DFT results

[mBEEF] Hf4Ga2S [C2/m, monoclinic]: N(E) within ~0.2 eV of E_F = 0.587 states/eV per atom
[PET-OMat-S (machine-learned potential)] CuGe2SeTe2 [Imm2, orthorhombic]: incompressibility = 30 GPa
[r²SCAN] ordered In0.6Ga0.4N [C2/m, monoclinic]: calculated E_gap = 0.93 eV
[PBEsol] Zr5BSn3 [P63/mcm], -1% uniaxial strain along [1-100]: volume = 19.7 Å³/atom
[HSE06] Ba2PtNi3 [R-3m]: formation enthalpy = -0.15 eV per atom
[r2SCAN+D3(BJ)] SbSe [Imm2, orthorhombic], (010)-plane biaxial strain: -3%: unit cell dimension a = 3.807 Å, lattice parameter b = 14.42 Å, c-axis length = 4.020 Å, volumetric mass density = 6.042 g/cm³, average distance from each atom to its closest neighbor = 2.664 Å, minimum first-shell distance around Sb = 2.664 Å
[r²SCAN] ScPt5Sb [P4/mmm, tetragonal], 3 GPa: volume = 17.0 Å³/atom
[SevenNet-0 (machine-learned potential)] Sc3Au2Al2Zn2 [Cm, monoclinic]: incompressibility = 90 GPa
[r2SCAN+rVV10] V2Pd3Pt3 [Fmmm, orthorhombic]: N(E) within ~0.2 eV of E_F = 0.900 states/eV per atom, spin polarization near E_F = 67.33 %, largest local spin magnetic moment μ_spin = 1.681 Bohr magnetons
[MS-PBEl] Ir6LiAl5 [Cmmm], +1% uniaxial strain along [001]: N(E) within ~0.4 eV of E_F = 0.205 states/eV per atom
[PBEsol] C40 VSi2 [P6222], -0.5% biaxial strain in the (11-20) plane: volume = 12.3 Å³/atom; vs measured: unstrained VSi2 (P6422): volume 12.82 Å³/atom (diffraction)
[vdW-DF2] Ba2RuZnO6 [Fm-3m] (remark: not the ground state): total magnetic moment per atom = 0.20 μ_B/atom
[DD-r2SCANH] CaMnTeSO8 [P3m1, trigonal], fixed CaMgTeSO8 cell: calculated E_gap = 4.51 eV
[r2SCAN+rVV10] V3FeN [Cmcm, orthorhombic] (remark: doubtful: it includes the strain energy of another functional's geometry): formation enthalpy = -0.59 eV per atom
[r²SCAN] ScZrBi [I4/mmm, tetragonal], (110)-plane biaxial strain: -4.5%: ε_⊥ (normal to the (110) plane) = 3.372 %
[r²SCAN] TaMoN [P4/nmm], at 3 GPa: calculated E_gap = 0.00 eV
[PBEsol+SOC] TiRhPdGa [F-43m, cubic]: calculated E_gap = 0.00 eV
[rVV10] C2H5Cl [P21/c, monoclinic], 3 GPa: volume = 8.5 Å³/atom; vs measured: C2H5Cl (P21/c) at ambient pressure: volume 11.05 Å³/atom (120 K, diffraction)
[rVV10] C10H8I2N2Pt [C2/c, monoclinic], 1.5 GPa (remark: doubtful: the cell may not be fully relaxed): calculated E_gap = 1.33 eV
[HSE06+D3] C24H20Si [P-421c], -1% biaxial strain in the (110) plane (remark: doubtful: the cell may not be fully relaxed): calculated E_g (direct) = 5.168 eV
[N12] BaGa2PbO6 [R-3]: min. optical phonon freq. at Γ (imag. as negative) = 71.07 cm^-1
[SevenNet-l3i5 (machine-learned potential)] Mg4SnSe5 [R-3m, rhombohedral]: volume = 22.3 Å³/atom
[HSE06] KClF6 [R-3m, rhombohedral]: volume = 15.8 Å³/atom
[r²SCAN] Ni5Au3 [Cmmm, orthorhombic]: volumetric mass density = 13.90 g/cm³, average distance from each atom to its closest neighbor = 2.593 Å, unit cell dimension a = 7.311 Å, lattice parameter b = 7.669 Å, c-axis length = 3.770 Å, average nearest-neighbor distance at the 12-coordinate Au site = 2.665 Å
[EAM (force field)] Co4Ni3 [I4/mmm, tetragonal]: min. optical phonon freq. at Γ (imag. as negative) = 91.82 cm^-1
[PET-OMat-S (machine-learned potential)] K2TaAlO6 [Fm-3m, cubic], -4.5% strain along [001], no Poisson relaxation: strain energy E_s = 23.47 meV atom⁻¹, uniaxial tensile stress (negative in compression) = -14.83 GPa
[PET-OMAD-S (machine-learned potential)] PbZn3SSe3 [P3m1]: formation enthalpy = -0.55 eV per atom
[PBEsol] Zr2N2O [I4/mmm, tetragonal] (remark: without LO-TO splitting): highest phonon wavenumber at q = 0 (without LO–TO splitting) = 757 cm^-1
[rVV10] C24H16 [P21, monoclinic], 8 GPa: unit cell dimension a = 5.747 Å, lattice parameter b = 6.234 Å, c-axis length = 16.11 Å, volumetric mass density = 1.758 g/cm³, average distance from each atom to its closest neighbor = 1.146 Å, minimum first-shell distance around H = 1.078 Å; vs measured: C24H16 (P21): a = 6.157, b = 7.252, c = 16.757 Å (single crystal, single-crystal X-ray diffraction, on the paper's own axes)
[vdW-DF-cx] HfZr3Mo2Si4 [Amm2]: N(E) within ~0.2 eV of E_F = 0.360 states/eV per atom
[rev-vdW-DF2] Ta2Sn3S6Se4 [P3m1, trigonal], 0.5 GPa: N(E) within ~0.4 eV of E_F = 0.285 states/eV per atom
[HSE06] NaCaLuH6 [P-6], +1.6% biaxial strain in the (11-20) plane: calculated E_g (direct) = 4.737 eV, strain energy E_s = 1.826 meV atom⁻¹, average in-plane normal stress (+ tensile, − compressive) = 1.833 GPa